- AgInPt3O8 (R3m), neutral O vacancy (site 2 of 4), 26-atom cell, from the pure elements: DFT (LDA) (remark: doubtful: it includes the strain energy of another functional's geometry) defect formation enthalpy ΔH_f 3.1 eV
- sulvanite Cu3NbSe4: DFT (PBEsol) effective mass of electrons 1.04 m0
- ordered Si0.5Ge0.5 (Pm, no. 6), neutral interstitial hydrogen atom, 32-atom cell: DFT (PBE) max. displacement of host atoms 0.467 angstrom
- BiAsSb2S6 (Cm, no. 8): optB86b-vdW (remark: doubtful: it includes the strain energy of another functional's geometry) E_f -0.3 eV atom⁻¹
- SnPbSe2 (P4/mmm, no. 123): DFT (LDA) (remark: doubtful: the cell and its end members may not have kept one structure) energy relative to the composition-weighted average of PbSe and SnSe in their Fm-3m forms 3.756 meV per atom
- Mg2MnB6 (C2/m), (001) surface, 12.4 Å film: DFT (PBE) surface formation energy 1.7 J m-2
- ordered W0.8Mo0.2S2 (Cm, no. 8): MACE-MPA-0+D3(BJ) (machine-learned potential) (remark: without LO-TO splitting) maximum zone-center phonon frequency (no LO-TO splitting) 458 cm-1
- Tl2O, neutral vacancy on the oxygen sublattice in a sheet, 36-atom cell: DFT (LDA) net spin magnetization integrated over the cell 0.029 μB, largest single-site spin moment (m_max) 0.003 μB
- ordered LuGa0.5Al0.5O3 (C2/m, no. 12): SevenNet-0 (machine-learned potential) Debye temperature from elastic constants 476.0 K
- NaLaHfZrO6 (I-4): DFT (r2SCAN) density ρ 6.555 g cm⁻³, average nearest-neighbor distance ⟨d_NN⟩ 2.163 angstrom, unit-cell edge length a 5.678 angstrom, lattice parameter c 8.292 angstrom, average distance between Hf and its 6 nearest neighbours 2.066 angstrom, average distance between Zr and its 6 nearest neighbours 2.089 angstrom
- Al2NP (P3m1, no. 156), (11-20) face, 5.2 Å film: DFT (LDA) ionization potential 5.5 eV
- NbMo3Se5Te3 (P3m1, no. 156): rev-vdW-DF2 E_f -0.5 eV atom⁻¹
- ordered Cd0.75Zn0.25Te0.25Se0.75 (R3m, no. 160): PET-OMAD-S (machine-learned potential) B_0 50 GPa
- WSSe (Cm, no. 8), two-dimensional (2D) nanosheet, 2 layers: PBE+D3(BJ) (remark: doubtful) EA 4.0 eV
- bcc Fe (Im-3m, no. 229): DFT (LDA) (remark: doubtful: the cell isn't fully relaxed) B_0 287 GPa [expt.: bulk modulus 165 GPa]
- Cu (Fm-3m), (111) surface, 16.8 Å film: PBE+D3 surface formation energy 2.2 J m-2 [expt.: Cu (Fm-3m): mean surface energy 1.725 J/m² (crystal-vapor)]
- HfSnSe2Te2 (Pm), sheet, 1 layer: PBE+D3(BJ) DOS near E_F (about ±0.2 eV) 0.249 states/eV per atom
- ordered Na0.5Li0.5S (C2/m, no. 12), (010) face, 4.6 Å film: DFT (PBE) (remark: doubtful: it includes the strain energy of another functional's geometry) surface formation energy 0.3 J m-2
- In3P2Sb (P2, no. 3), neutral native indium interstitial, 24-atom cell: DFT (r2SCAN) calculated E_LUMO − E_HOMO 0.000 eV
- romarchite (SnO), two-dimensional (2D) nanosheet, 3 layers: optB88-vdW EA 3.4 eV [expt.: SnO (P4/nmm): electron affinity 3.8 eV (printed film about 4 nm thick, UPS)]
- In (P63/mmc), (10-10) surface, 11.6 Å film: DFT (PBEsol) work function 3.9 eV [expt.: In (I4/mmm): work function 4.1 eV]
- GeC (P63/mmc, no. 194), two-dimensional (2D) nanosheet, 1 layer: DFT (LDA) EA 2.6 eV
- MoSeTe (Cm, no. 8), two-dimensional (2D) nanosheet, 2 layers: rev-vdW-DF2 (remark: doubtful) EA 4.0 eV
- ordered Sn0.5Ge0.5O2 (P-421m, no. 113), (100) face, 9.2 Å film: PBE0@PBE calculated E_g 4.1 eV
- TiFeH2 (Cmmm, no. 65), aluminum atom occupying an iron lattice site, 12.5% Al: DFT (PBEsol) (remark: doubtful) unit-cell edge length a 6.137 angstrom, unit cell dimension b 7.052 angstrom, lattice parameter c 2.742 angstrom, avg. dopant–NN distance (5 neighbors) 2.028 angstrom, volume change per atom 3.088 %
- Zr2GaBi (Amm2, no. 38), (010) face, 5.9 Å film: DFT (PBEsol) work function 3.9 eV
- Sn3S3TeSe2, two-dimensional (2D) nanosheet: DFT (PBE) E_f -0.3 eV atom⁻¹
- GaB2N3 (Imm2, no. 44), oxygen atom occupying a nitrogen lattice site (3-fold site), 1 in 15: DFT (PBEsol) substitution energy 0.6 eV
- CsCdBr3 (P63/mmc, no. 194): PBE0@PBE calculated E_g 4.8 eV [expt.: optical gap 4.1 eV (experimental value quoted from earlier work)]
- Zn3O2S (Imm2, no. 44), (100) face, 6.9 Å film: PBE+D3(BJ) surface formation energy 0.8 J m-2
- ordered Hf0.25Zr0.75O2 (Immm, no. 71): MACE-MPA-0 (machine-learned potential) V/N 13 Å³ per atom
- BiSbSeTe2 (R3m), sheet, 1 layer: r²SCAN+rVV10 calculated E_g 1.1 eV